formula	space group	observed	method	remark	result
Rb2K4O3	Cmcm	-	r²SCAN	-	calculated smallest valence-to-conduction band separation at the same k-point 2.08 eV
NbSe$_{2}$I$_{2}$	C2/m, No. 12	-	HSE	-	calculated smallest valence-to-conduction band separation at the same k-point 1.91 eV
CuCoF$_{6}$	C2, No. 5	-	r2SCAN+U	-	calculated smallest valence-to-conduction band separation at the same k-point 1.72 eV
KSmTe$_{2}$	R$\bar{3}$m, No. 166	-	GGA-PBE	4f levels left out	calculated smallest valence-to-conduction band separation at the same k-point 2.05 eV
RbCuMnF$_{6}$	P$\bar{1}$, No. 2	-	r2SCAN+U	-	calculated smallest valence-to-conduction band separation at the same k-point 1.24 eV
β-lutetium disilicate	-	optical gap 7.15 eV (10 K, exciton peak in synchrotron VUV luminescence excitation)	HSE	-	calculated smallest valence-to-conduction band separation at the same k-point 6.54 eV
KLiF$_{2}$	I$\bar{4}$2d, No. 122	-	HSE	-	calculated smallest valence-to-conduction band separation at the same k-point 8.74 eV
Be$_{4}$In$_{5}$Ir$_{3}$S$_{16}$	P$\bar{1}$, No. 2	-	HSE	-	calculated smallest valence-to-conduction band separation at the same k-point 2.23 eV; calculated band gap with SOC 2.20 eV; mass density 5.37 g cm⁻³
Cs$_{3}$InSn$_{4}$	Cmc2$_{1}$, No. 36	-	HSE	-	calculated smallest valence-to-conduction band separation at the same k-point 1.23 eV
BaCu$_{2}$F$_{6}$	I422, No. 97	-	HSE	-	calculated smallest valence-to-conduction band separation at the same k-point 4.58 eV; mass density 4.66 g cm⁻³
PbThOSe$_{2}$	P4/nmm, No. 129	-	HSE	-	calculated smallest valence-to-conduction band separation at the same k-point 1.33 eV
AgI$_{4}$Br$_{5}$	C2, No. 5	-	HSE	-	calculated smallest valence-to-conduction band separation at the same k-point 1.80 eV
Sr$_{4}$BiNTe	I4mm, No. 107	-	HSE	-	calculated smallest valence-to-conduction band separation at the same k-point 1.60 eV
RbKLuYO$_{4}$	Pmma, No. 51	-	HSE	-	calculated smallest valence-to-conduction band separation at the same k-point 5.35 eV
Mg$_{3}$SiS$_{4}$Br$_{2}$	P2$_{1}$, No. 4	-	HSE	-	calculated smallest valence-to-conduction band separation at the same k-point 4.60 eV
CsTlGe2Br6	R3m	-	HSEsol	-	calculated smallest valence-to-conduction band separation at the same k-point 1.43 eV; mass density 4.61 g cm⁻³
Cs$_{2}$CuInCl$_{6}$	Cmcm, No. 63	-	HSE	-	calculated smallest valence-to-conduction band separation at the same k-point 0.56 eV
MgV$_{3}$O$_{4}$	Pmmm, No. 47	-	r2SCAN+U	-	calculated smallest valence-to-conduction band separation at the same k-point 2.09 eV
PbSi$_{2}$O$_{6}$	P$\bar{3}$1m, No. 162	-	HSEsol	-	calculated smallest valence-to-conduction band separation at the same k-point 3.28 eV; calculated band gap with SOC 3.11 eV; mass density 7.04 g cm⁻³; energy above the convex hull of competing phases 29 meV per atom
CsLi(ClO$_{4}$)$_{2}$	C2, No. 5	-	HSE	-	calculated smallest valence-to-conduction band separation at the same k-point 7.81 eV; mass density 2.64 g cm⁻³; energy above the convex hull of competing phases 90 meV per atom
Ra$_{2}$AcNbO$_{6}$	R3, No. 146	-	r2SCANh	-	calculated smallest valence-to-conduction band separation at the same k-point 4.81 eV; mass density 8.06 g cm⁻³; energy above the convex hull of competing phases 98 meV per atom
lithium iron dioxide	I$\bar{4}$2d, No. 122	LiFeO2 (cubic, Fm-3m): density 4.368 g/cm³ (single crystal)	HSE	-	calculated smallest valence-to-conduction band separation at the same k-point 4.68 eV; mass density 3.58 g cm⁻³
CrMoO$_{4}$	P$\bar{4}$2$_{1}$m, No. 113	-	HSE	-	calculated smallest valence-to-conduction band separation at the same k-point 1.64 eV
iron sesquioxide	C2/m, No. 12	Fe2O3 (corundum, R-3c): smallest direct gap 2.58 eV (photoelectrochemical spectral response); Fe2O3 (hematite, R-3c): density 5200 kg/m³ (293 K)	HSE06+D3	-	calculated smallest valence-to-conduction band separation at the same k-point 3.20 eV; mass density 4.90 g cm⁻³